Calculated properties

At the GGA-PBE level, β-Sn (I41/amd) (-2% biaxial strain in the (001) plane) shows a density of states within about 0.2 eV of the Fermi level of 0.444 states/eV per atom and a mean Fermi velocity of 12.99 10⁵ m/s.

At the GGA-PBE level, tetragonal PdNi6Al (P4/mmm) shows a density of states within about 0.2 eV of the Fermi level of 1.281 states/eV per atom, a spin polarisation near the Fermi level of -54.39 % and a largest spin moment on one atom of 0.435 μB.

At the r²SCAN level, tetragonal LiCdH2 (P4/mmm) shows a density of states within about 0.2 eV of the Fermi level of 0.168 states/eV per atom and a mean Fermi velocity of 8.987 10⁵ m/s.

According to GGA-PBE, ZrNb3Si4 (Pm) has a density of states within about 0.2 eV of the Fermi level of 0.561 states/eV per atom.

According to GGA-PBEsol, orthorhombic LaNiAl2 (Cmmm) has a density of states within about 0.2 eV of the Fermi level of 0.784 states/eV per atom, a shear modulus (Hill average) of 44.97 GPa and a Young's modulus (Hill average) of 115.1 GPa.

At the WC+SOC level, cubic Te (tellurium) (Pm-3m) (-1% uniaxial strain along [110]) shows a density of states within about 0.2 eV of the Fermi level of 0.579 states/eV per atom and a mean Fermi velocity of 14.19 10⁵ m/s.

At the r²SCAN level, orthorhombic TiB (titanium monoboride) (Pnma) shows a density of states within about 0.2 eV of the Fermi level of 0.451 states/eV per atom.

At the GGA-PBE level, orthorhombic ScCrGe2 (Cmcm) (on the lattice of YCrGe2) shows a density of states within about 0.2 eV of the Fermi level of 0.650 states/eV per atom, a spin polarisation near the Fermi level of -1.07 % and a largest spin moment on one atom of 2.300 μB.

According to TPSS, tetragonal Co5Ge2Si3 (P4/mmm) has a density of states within about 0.2 eV of the Fermi level of 0.477 states/eV per atom, a spin polarisation near the Fermi level of -24.44 % and a largest spin moment on one atom of 0.760 μB.

According to r²SCAN, monoclinic CoPt2RuSi4 (Pm) (at 3 GPa) has a density of states within about 0.2 eV of the Fermi level of 0.179 states/eV per atom, a spin polarisation near the Fermi level of 21.97 % and a largest spin moment on one atom of 0.254 μB.

At the GGA-PBE level, HfZrCN (R3m) (-0.8% biaxial strain in the (0001) plane) shows a density of states within about 0.2 eV of the Fermi level of 0.235 states/eV per atom and a mean Fermi velocity of 8.699 10⁵ m/s.

According to AM05, orthorhombic ZrTiSi4 (F222) (+3.38% shear strain between [010] and [100]) has a density of states within about 0.2 eV of the Fermi level of 0.356 states/eV per atom, an energy relative to the unstrained cell of 5.853 meV/atom and a shear stress of 3.620 GPa.

According to RPBE, La2BiTiO6 (Fm-3m) has a density of states within about 0.2 eV of the Fermi level of 0.826 states/eV per atom.

According to r²SCAN, an atomically thin sheet of Ga2Se2Te (on the lattice of Sb2Se2Te) (remark: doubtful) has a density of states within about 0.2 eV of the Fermi level of 0.334 states/eV per atom.

According to r²SCAN+rVV10, orthorhombic Ga3NSb2 (Immm) has a density of states within about 0.2 eV of the Fermi level of 0.270 states/eV per atom.

According to DFT-LDA, CaCu5-type LaCo5 (+1% biaxial strain in the (0001) plane) has a density of states within about 0.2 eV of the Fermi level of 1.801 states/eV per atom, a spin polarisation near the Fermi level of -76.58 % and a largest spin moment on one atom of 1.485 μB. In the lab, unstrained LaCo5 (P6/mmm) shows an ordered moment of 1.6 μB (for Co, 293 K, time-of-flight neutron powder diffraction).

At the SCAN level, orthorhombic ZrMoSi2 (Pmm2) shows a density of states within about 0.2 eV of the Fermi level of 0.442 states/eV per atom and a mean Fermi velocity of 5.634 10⁵ m/s.

At the GGA-PBE level, orthorhombic TaW2 (Fmmm) shows a density of states within about 0.2 eV of the Fermi level of 0.457 states/eV per atom, a mean Fermi velocity of 7.441 10⁵ m/s, a shear modulus (Hill average) of 109.8 GPa, a Young's modulus (Hill average) of 289.5 GPa, a Poisson's ratio (Hill average) of 0.319 and a longitudinal speed of sound in a polycrystal of 4.766 km/s.

At the r²SCAN level, orthorhombic KB2C6 (Amm2) shows a density of states within about 0.2 eV of the Fermi level of 0.218 states/eV per atom.

At the GGA-PBEsol level, orthorhombic MnCoPtNi (Pmm2) (+1% biaxial strain in the (100) plane, other dimensions held) shows a density of states within about 0.2 eV of the Fermi level of 1.045 states/eV per atom, a mean Fermi velocity of 2.449 10⁵ m/s, a spin polarisation near the Fermi level of -21.33 %, a largest spin moment on one atom of 3.271 μB, an energy relative to the unstrained cell of 3.091 meV/atom and a mean in-plane stress, positive in tension of 4.631 GPa.

At the RPBE level, AuCuSn2 (P-3m1) (-1.2% uniaxial strain along [0001]) shows a density of states within about 0.2 eV of the Fermi level of 0.314 states/eV per atom and a mean Fermi velocity of 11.51 10⁵ m/s.

According to GGA-PBE, cubic HfTi3N4 (Pm-3m) has a density of states within about 0.2 eV of the Fermi level of 0.447 states/eV per atom.

At the GGA-PBEsol level, HfTiN (Cmmm) (+1.2% uniaxial strain along [001]) shows a density of states within about 0.2 eV of the Fermi level of 0.457 states/eV per atom, an energy relative to the unstrained cell of 2.289 meV/atom and a uniaxial stress, positive in tension of 4.511 GPa.

At the GGA-PBE level, hafnium indium carbide MAX phase (P6_3/mmc) (+4.5% biaxial strain in the (0001) plane, other dimensions held) shows a density of states within about 0.2 eV of the Fermi level of 0.259 states/eV per atom and a mean in-plane stress, positive in tension of 12.59 GPa.